Simulation summary

compound & symmetry & case & method & remark & result & observed \\
\hline
rhombohedral InGaSe2 & R3m, #160 & at 4 GPa & HSE06 & - & calculated smallest direct gap 1.343 eV & - \\
hexagonal Pt2Ge & P63/mmc, #194 & in the unit cell of Co2Ge & LDA & - & density of states within about 0.2 eV of the Fermi level 0.400 states/eV per atom & - \\
rock-salt InN & Fm-3m & - & LDA & without LO-TO splitting & highest zone-center phonon 286 cm-1 & InN (F-43m): highest zone-centre phonon = 457 cm⁻¹ (film, Raman scattering) \\
WMo3O12 & Pm & +4.5% biaxial strain in the (001) plane, other dimensions held & PBE & - & calculated band gap 1.8 eV & - \\
orthorhombic SrPbTi2O6 & Imm2, #44 & - & PBEsol & - & calculated smallest direct gap 2.156 eV & - \\
orthorhombic ZrMnSn2 & Pmm2, #25 & ferromagnetic & PBEsol & - & lattice constant a 3.219 Å; lattice constant b 4.420 Å; lattice constant c 5.662 Å; density 7.907 g/cm³; mean distance to the nearest neighbour 2.871 Å & - \\
rhombohedral SbGaN2 & R3m, #160 & - & PBE & - & lowest optical phonon at the zone centre (negative if imaginary) 59.33 cm⁻¹ & - \\
Zn4SiIBr3 & P-43m & - & PET-OMat-S (machine-learned potential) & without LO-TO splitting & highest zone-center phonon 268 cm-1 & - \\
FeNi3S8 & R-3 & - & PBEsol & - & volume 14 Å³/atom & - \\
hexagonal TaGe2 & P6222, #180 & uniaxial strain ∥ [0001]: +1% & WC & - & density of states within about 0.2 eV of the Fermi level 0.373 states/eV per atom & - \\
rhombohedral PbFe2TiO6 & R3, #146 & - & r2SCAN & - & largest spin moment on one atom 3.952 μB & - \\
Ga2TeS & R-3m & - & PBEsol & without LO-TO splitting & highest zone-center phonon 164 cm-1 & - \\
trigonal Al2NP & P3m1, #156 & under biaxial strain of -1% in the (0001) plane & PBEsol & - & lowest optical phonon at the zone centre (negative if imaginary) 144.7 cm⁻¹ & - \\
Tl4TiSnF12 & P-3m1 & - & PBE & - & calculated band gap 3.6 eV & - \\
rhombohedral BaSrHf2Au4Bi4 & R3m, #160 & - & PET-OMat-S (machine-learned potential) & - & volume 30 Å³/atom & - \\
Bi2SeTe2 & - & sheet & PBEsol & - & calculated band gap 1.0 eV & - \\
MgAl2N2F2 & F-43m & - & HSE06@PBE & - & calculated smallest direct gap 2.371 eV & - \\
tetragonal YNbO4 & P-4m2, #115 & - & B3LYP & - & calculated smallest direct gap 3.802 eV & YNbO4 (C2/c): band gap = 4.1 eV \\
BiSb3Se4Te2 & - & sheet, -0.8% biaxial strain in its plane & HSE06@PBE & - & calculated band gap 1.3 eV & - \\
hcp Al & P63/mmc, #194 & - & LDA & - & density of states within about 0.2 eV of the Fermi level 0.404 states/eV per atom; mean Fermi velocity 15.18 10⁵ m/s & - \\
orthorhombic AgCu3Ni2Sn2 & Amm2, #38 & under biaxial strain of +1.5% in the (010) plane & optB86b-vdW & - & density of states within about 0.2 eV of the Fermi level 0.464 states/eV per atom & - \\
monoclinic Al4P2AsSb & Cm, #8 & - & GFN1-xTB (tight binding) & without LO-TO splitting & highest zone-center phonon 415 cm-1 & - \\
β-quartz SiO2 & - & +3% equibiaxial strain in (0001), other strain components zero & non-SCC DFTB (tight binding) & - & energy relative to the unstrained cell 21.68 meV/atom; mean in-plane stress, positive in tension 8.529 GPa & - \\
monoclinic Pb2STe & Pm, #6 & - & PBE & - & density 7.178 g/cm³; mean distance to the nearest neighbour 2.907 Å; lattice constant a 4.621 Å; lattice constant b 4.436 Å; lattice constant c 6.481 Å; β of the conventional cell 91.81 ° & - \\